Computed values

crystal & space group & system & method & remark & highest phonon wavenumber at q = 0 (without LO–TO splitting) [cm-1] & observed \\
\hline
ordered In0.4Sc0.6N & #12 & keeping the Y2Sc3N5 lattice & HSE06 & without LO-TO splitting & 561 & - \\
Cs2F2H4K3Na & #5 & - & r2SCAN & without LO-TO splitting & 894 & - \\
stannite Cu2ZnGeSe4 & I-42m & -3.6% uniaxial strain along [100], other dimensions held & PBEsol & without LO-TO splitting & 274 & - \\
MnTe4Ti & #164 & sheared by +2.25% between the [11-20] and [0001] axes & rVV10 & without LO-TO splitting & 258 & - \\
WMo3SSe7 & P3m1 & at 1.5 GPa & GFN1-xTB (tight binding) & doubtful: it relaxed to a cell whose proportions differ from the given one's by over 8%; without LO-TO splitting & 366 & - \\
ordered Sn0.125Ge0.125Si0.75 & #25 & under an applied pressure of 1 GPa & PET-OMAD-S (machine-learned potential) & without LO-TO splitting & 481 & - \\
Mo2S2SeTe & #8 & biaxial ε∥ = -1%, (100) plane & HSE06+D3(BJ) & without LO-TO splitting & 464 & - \\
CsLaTl2I6 & R3 & - & PBEsol & without LO-TO splitting & 129 & - \\
2H-WSe2 & P63/mmc & +6.75% shear strain between [1-100] and [11-20] & rVV10 & without LO-TO splitting & 290 & unstrained WSe2 (P63/mmc): highest zone-centre phonon = 310 cm⁻¹ (resonant Raman scattering) \\
InOTi2 & #194 & - & HSE06 & without LO-TO splitting & 467 & - \\
KNaO6Ta2 & #225 & biaxial ε∥ = -4.5%, (001) plane & PBEsol & without LO-TO splitting & 1113 & - \\
CsHgNaS2 & #119 & - & PBEsol & without LO-TO splitting & 275 & - \\
CaNiCuSi2 & I-4m2 & - & PBEsol & without LO-TO splitting & 374 & - \\
AlCaGa3O7 & #1 & +1% uniaxial strain parallel to [010] & PBEsol & without LO-TO splitting & 852 & - \\
Ge2MgSrZn2 & #164 & biaxial ε∥ = -2.4%, (0001) plane & PET-MAD-S 1.6 (machine-learned potential) & without LO-TO splitting & 245 & - \\
MgTiZn & #129 & - & MACE-MPA-0 (machine-learned potential) & doubtful: it relaxed to a cell whose proportions differ from the given one's by over 8%; without LO-TO splitting & 246 & - \\